With r2SCAN, we obtain for VMo2MnB8 (R3m) a bulk modulus B of 273 GPa. With r2SCAN+U, we obtain for lammerite (copper arsenate) (#14) a bulk modulus B of 96 GPa. Calculations on Zr3N (#182) with r2SCAN yield a bulk modulus B of 142 GPa. Calculations on RuCuZn2 (I4/mmm) with r2SCAN yield a bulk modulus B of 171 GPa. Calculations on Cu2ZnMnIn2O6 (#6) with r2SCAN+U yield a bulk modulus B of 125 GPa. Calculations on tin dioxide (SnO2) (#87) with r2SCAN yield a bulk modulus B of 110 GPa. As measured, SnO2 (P42/mnm) has a bulk modulus of 212.3 GPa (single crystal, 298 K, ultrasonic pulse superposition). Calculations on beta-molybdenum disilicide with r2SCAN yield a bulk modulus B of 222 GPa. Experiment gives MoSi2 (I4/mmm) a bulk modulus of 210 GPa. With r2SCAN+rVV10, we obtain for scandium(III) sulfide (Sc2S3) (#70) a bulk modulus B of 64 GPa. With r2SCAN, we obtain for MnNb8O7 (#123) a bulk modulus B of 246 GPa. With PBEsol, we obtain for Zr2Nb4Mn7 (#166) a bulk modulus B of 222 GPa. With r2SCAN, we obtain for BaNi2N2 (#140) a bulk modulus B of 97 GPa. With r2SCAN, we obtain for Hf4Mn5NiSi2 (#38) a bulk modulus B of 125 GPa.